DFT results

Janus SnSSe by r2SCAN+D3(BJ) → cell volume per atom 24.6 A^3/atom
tetragonal Al5 Mo1 Rh1 W1 (P4/mmm) by PET-OMat-S (machine-learned potential) → cell volume per atom 15.1 A^3/atom
zincblende BP (F-43m), 12 GPa by PET-MAD-S 1.6 (machine-learned potential) → cell volume per atom 11.0 A^3/atom [experiment: BP (F-43m) at ambient pressure: volume = 11.77 Å³/atom (diffraction)]
tetragonal ordered Ba₀.₃₇₅Sr₀.₆₂₅ (I4/mmm) by AM05 (remark: doubtful: it relaxed to a cell whose proportions differ from the given one's by over 8%) → cell volume per atom 49.7 A^3/atom
Nb (Im-3m), at 6 GPa by PBEsol → cell volume per atom 17.0 A^3/atom [experiment: Nb (Im-3m) at ambient pressure: volume = 18.07 Å³/atom (diffraction)]
Al3PAs2 (P3m1), -1% biaxial strain in the (10-10) plane by GFN1-xTB (tight binding) → cell volume per atom 21.3 A^3/atom
CsCl-type KI by PET-OMAD-S (machine-learned potential) → cell volume per atom 37.7 A^3/atom [experiment: KI (Fm-3m): volume = 43.78 Å³/atom (diffraction)]
tetragonal Cd1 Pb1 Se2 (P-4m2) by PET-OMAD-S (machine-learned potential) → cell volume per atom 33.2 A^3/atom
merenskyite (PdTe₂), ε_[11-20] = -4.5%, uniaxial by r2SCAN → cell volume per atom 24.8 A^3/atom [experiment: unstrained PdTe2 (P-3m1): volume = 23.90 Å³/atom (113 K, diffraction)]
rocksalt PbS, 2 GPa by PET-OMAD-S (machine-learned potential) → cell volume per atom 24.8 A^3/atom [experiment: PbS (Fm-3m) at ambient pressure: volume = 25.86 Å³/atom (120 K, diffraction)]
Ti (P6/mmm), at 8 GPa by MEAM (force field) → cell volume per atom 16.6 A^3/atom [experiment: Ti (P63/mmc) at ambient pressure: volume = 17.64 Å³/atom (diffraction)]
hexagonal B1 N1 (P-6m2), relaxed from the WC structure type by rVV10 → cell volume per atom 6.1 A^3/atom [experiment: B1 N1 (F-43m): volume = 5.91 Å³/atom (diffraction)]
zinc-blende CdTe (F-43m), at 1.5 GPa by MACE-MPA-0 (machine-learned potential) → cell volume per atom 35.3 A^3/atom [experiment: CdTe (F-43m) at ambient pressure: volume = 34.01 Å³/atom (diffraction)]
trigonal C2 Hf1 Si1 (P3m1), ε_[1-100] = +2%, uniaxial by rSCAN → cell volume per atom 13.1 A^3/atom
epsilon-TiH2 (I4/mmm), at 12 GPa by LDA → cell volume per atom 6.4 A^3/atom [experiment: TiH2 (I4/mmm) at ambient pressure: volume = 7.25 Å³/atom (diffraction)]
chalcopyrite LiGaTe₂ (I-42d), 2 GPa by PBEsol → cell volume per atom 27.7 A^3/atom
antifluorite Na2S (Fm-3m) by PBE → cell volume per atom 23.7 A^3/atom [experiment: volume = 23.39 Å³/atom (diffraction)]
β-Sn (I41/amd) by GFN1-xTB (tight binding) → cell volume per atom 22.3 A^3/atom [experiment: volume = 27.05 Å³/atom (diffraction)]
rhombohedral As2 B1 Ga1 (R3m) by PBEsol → cell volume per atom 18.2 A^3/atom
zinc-blende ZnSe (F-43m), -1% biaxial strain in the (001) plane by MACE-MPA-0 (machine-learned potential) → cell volume per atom 23.5 A^3/atom [experiment: unstrained ZnSe (F-43m): volume = 22.55 Å³/atom (diffraction)]
cubic Laves phase HfZn₂ by revPBE → cell volume per atom 16.9 A^3/atom [experiment: volume = 16.34 Å³/atom (diffraction)]
TaP (I41md) by PET-OMAD-S (machine-learned potential) → cell volume per atom 15.5 A^3/atom
orthorhombic SiS₂, ε_[100] = +3.6%, uniaxial by PBE+D3(BJ) → cell volume per atom 23.8 A^3/atom [experiment: unstrained SiS2 (Ibam): volume = 24.65 Å³/atom (diffraction)]
cubic Bi1 Fe1 V1 (F-43m) by PBEsol → cell volume per atom 16.7 A^3/atom